Calculations on Li3BN2 [C2/m] with r2SCAN+rVV10 yield a ΔH_f of -0.9 eV/atom. Experiment gives Li3BN2 (P42/mnm) a formation enthalpy of -534.5 kJ/mol (high-temperature oxide melt drop solution calorimetry).
Calculations on Rb2CuP [Cmcm] with PBE yield a ΔH_f of -0.3 eV/atom.
With HSE06, we obtain for Li2SrGeO4 [Pc, No. 7] a ΔH_f of -2.2 eV/atom.
Calculations on cubic Cs3Sb (nonmagnetic calculation) with PBE yield a ΔH_f of -0.3 eV/atom.
Calculations on HAsOBr2 [P-1, No. 2] with r2SCAN+D4 yield a ΔH_f of -0.8 eV/atom.
Calculations on LiHB2O4 [P1, No. 1] with r2SCANh yield a ΔH_f of -2.3 eV/atom.
With r2SCAN, we obtain for BaMgTaN3 [Imm2, No. 44] a ΔH_f of -1.3 eV/atom.
Calculations on Rb2AlS2I [C2/m, No. 12] with HSEsol yield a ΔH_f of -1.5 eV/atom.
Calculations on SnCl2 [Cm, No. 8] with r2SCAN+rVV10 yield a ΔH_f of -1.2 eV/atom. Measurements on SnCl2 (Pnma) find a formation enthalpy of -325 kJ/mol (298 K).
Calculations on NaPdO2 [C2/m] with r2SCAN yield a ΔH_f of -1.0 eV/atom.
With r2SCAN, we obtain for Y2Cu6Zn11 [R-3m] a ΔH_f of -0.2 eV/atom.
Calculations on AgMoO2F4 [P1, No. 1] with r2SCAN+U yield a ΔH_f of -1.9 eV/atom.
With r2SCAN, we obtain for Li2UPd2 [I4/mmm, No. 139] a ΔH_f of -0.3 eV/atom.
Calculations on NaFeCr4Se8 [F-43m] with r2SCAN yield a ΔH_f of -0.8 eV/atom.
Calculations on VCoB4 [P6/mmm, No. 191] with r2SCAN yield a ΔH_f of -0.4 eV/atom.
Calculations on NaAsSeS [Cc, No. 9] with r2SCAN yield a ΔH_f of -0.7 eV/atom.
With r2SCAN+U, we obtain for Li2FeSbO6 [R3] a ΔH_f of -1.6 eV/atom.
With r2SCAN+U, we obtain for CoHfF6 [P-1, No. 2] a ΔH_f of -3.4 eV/atom.
With r2SCAN, we obtain for Ag2BiSbS4 [R-3m, No. 166] a ΔH_f of -0.3 eV/atom.
With r2SCAN+rVV10, we obtain for K2SbAs3Te2 [P21/m] a ΔH_f of -0.5 eV/atom.
Calculations on RbTl3Te4 [I422] with r2SCAN+rVV10 yield a ΔH_f of -0.5 eV/atom.
With r2SCAN, we obtain for HgPd2Te3 [P-3m1] a ΔH_f of -0.3 eV/atom.
Calculations on LaTa4B4C [Pmmn, No. 59] with PBE yield a ΔH_f of -0.6 eV/atom.
With r2SCAN, we obtain for ScNiGe2 [Immm, No. 71] a ΔH_f of -0.6 eV/atom.